First-principles data

formula & symmetry & system & functional & result & lab value \\
\hline
Mg5ZnO6 & P2/m & N substituting for O (site 1 of 4), 1 in 12 & GGA-PBE & cell length a 5.203 Å; unit cell dimension b 3.043 Å; lattice parameter c 7.422 Å; mean dopant–neighbour distance over the 6 closest atoms 2.151 Å; per-atom volume change ΔV/V$_0$ 1.163 % & - \\
ordered LiMg$_{0.5}$Cd$_{0.5}$Ag$_2$ & No. 166 & aluminum-on-cadmium substitution (Al$_{\mathrm{Cd}}$), 1 in 4 & GGA-PBE & cell length a 4.622 Å; lattice parameter c 22.61 Å; mean dopant–neighbour distance over the 8 closest atoms 2.729 Å; per-atom volume change ΔV/V$_0$ -1.474 % & - \\
SiGe & P1 & B substituting for Si (site 3 of 6), 1 in 12 & GGA-PBE & cell length a 3.908 Å; unit cell dimension b 6.782 Å; lattice parameter c 10.40 Å; mean dopant–neighbour distance over the 4 closest atoms 2.137 Å; per-atom volume change ΔV/V$_0$ -3.696 % & - \\
sodium carbide & No. 71 & - & r²SCAN & cell length a 4.123 Å; unit cell dimension b 5.400 Å; lattice parameter c 6.320 Å; density 1.652 g/cm3; avg. NN distance r$_{NN}$ 1.922 Å; mean interatomic distance between sodium and its 7 nearest neighbouring atoms 2.720 Å & a = 4.189 Å (powder, diffraction, on the paper's own axes); NaC (I41/acd): density 1.575 g/cm³ (288 K) \\
ordered Hf$_{0.5}$Zr$_{0.25}$Ti$_{0.25}$Se$_2$ & No. 164 & bismuth-on-selenium substitution (Bi$_{\mathrm{Se}}$) (site 3 of 4), 12.5% Bi & r2SCAN+D3(BJ) & cell length a 3.674 Å; lattice parameter c 25.54 Å; mean dopant–neighbour distance over the 3 closest atoms 3.148 Å; per-atom volume change ΔV/V$_0$ 1.969 % & - \\
LiZnN & F-43m & Cd substituting for Li, 1 in 16 & GGA-PBEsol & cell length a 4.918 Å; mean dopant–neighbour distance over the 4 closest atoms 2.284 Å; per-atom volume change ΔV/V$_0$ 4.228 % & - \\
Na$_2$Cu$_2$TeO$_6$ & No. 12 & nitrogen-on-oxygen substitution (N$_{\mathrm{O}}$) (4-fold site), 1 in 24 & r²SCAN & cell length a 5.785 Å; unit cell dimension b 8.644 Å; lattice parameter c 5.959 Å; mean dopant–neighbour distance over the 2 closest atoms 1.928 Å; per-atom volume change ΔV/V$_0$ 0.366 % & - \\
Li2MgTl & Fm-3m & Zn substituting for Tl, 25% Zn & GGA-PBEsol & cell length a 6.612 Å; mean dopant–neighbour distance over the 8 closest atoms 2.809 Å; per-atom volume change ΔV/V$_0$ -2.485 % & - \\
VGeO$_4$ & No. 65 & - & GGA-PBE & cell length a 6.424 Å; unit cell dimension b 6.454 Å; lattice parameter c 2.891 Å; density 5.197 g/cm3; avg. NN distance r$_{NN}$ 1.919 Å; closest atom–atom distance 1.907 Å & - \\
Ge$_5$Si$_9$ & No. 5 & - & GGA-PBE & cell length a 12.46 Å; unit cell dimension b 5.572 Å; lattice parameter c 8.809 Å & - \\
Ag$_2$CuAl$_2$ & - & (001) slab, about 9 Å thick ({110} on the underlying tetragonal axes) & GGA-PBE & cell length a 3.860 Å; unit cell dimension b 8.832 Å; avg. NN distance r$_{NN}$ 2.654 Å; thickness t measured between outermost atomic centres 7.775 Å & - \\
ordered W$_{0.25}$Mo$_{0.75}$SSe & No. 8 & - & PBE+D3(BJ) & cell length a 25.51 Å; unit cell dimension b 3.216 Å; lattice parameter c 5.560 Å; interaxial angle β in the conventional cell 101.8 ° & - \\